crystal	symmetry	system	theory	remark	result	observed
lanthanum cadmium germanide La2Cd2Ge	Cmcm	uniaxial [100] strain of +0.75%	PBEsol	-	volume 27.3 Å^3/atom	-
C2H6S6	P21/c	-	r2SCAN+D3(BJ)	-	harmonic mean of the directional hole effective masses 2.956 mₑ	-
CrAgTeF2	P4/mmm	120° spin-spiral state	LDA	doubtful	E − E(FM start) 60.70 meV per Cr atom	-
ZrNiGeAs	P4/nmm	P = 2 GPa	PBEsol	-	lattice parameter a 3.699 angstrom; cell parameter along the c axis 9.064 angstrom; theoretical density 7.967 g/cc; avg. NN distance r_NN 2.528 angstrom; shortest Zr–neighbor distance in the first coordination shell 2.759 angstrom; longest center-to-vertex distance in the Zr coordination polyhedron 2.997 angstrom	-
Ni5LiP	P4/mmm	+4.5% uniaxial strain along [110], other dimensions held	r2SCAN-L	-	magnetic moment per atom 0.13 Bohr magnetons per atom	-
SeO2 (selenious anhydride)	P4_2/mbc	uniaxial [100] strain of -2.4%	LDA	-	computed E_g 3.26 eV	-
intermetallic MoFe2Pt3	P4/mmm	(001) in-plane biaxial strain of -1.6%	PBEsol	-	lattice parameter a 2.658 angstrom; cell parameter along the c axis 11.61 angstrom; theoretical density 16.05 g/cc; avg. NN distance r_NN 2.654 angstrom; shortest Fe–neighbor distance in the first coordination shell 2.650 angstrom; longest center-to-vertex distance in the Fe coordination polyhedron 2.684 angstrom	-
C9H5F3MoO3	P1	P = 2 GPa	r2SCAN+D3(BJ)-ATM	-	volume 10.5 Å^3/atom	C9H5F3MoO3 (P1) at ambient pressure: volume 12.06 Å³/atom (123 K, diffraction)
Hg2Pb4Se5Te	P-3m1	-	r2SCAN+SOC	-	formation enthalpy -0.41 eV per atom	-
intermetallic TaTiW2Mo2	I4/mmm	-	PBEsol	-	DOS within ~0.4 eV of E_F 0.777 states/eV per atom	-
Pr2O2S (praseodymium oxysulphide)	P-3m1	-	LDA	-	DOS within ~0.2 eV of E_F 3.802 states/eV per atom; spin polarization near the Fermi level 100 %; max. atomic spin moment m_s 1.911 Bohr magnetons	-
C16H22O8	P-1	at 2 GPa	HSE06+D3(BJ)	doubtful: the cell isn't fully relaxed	computed E_g 3.85 eV	-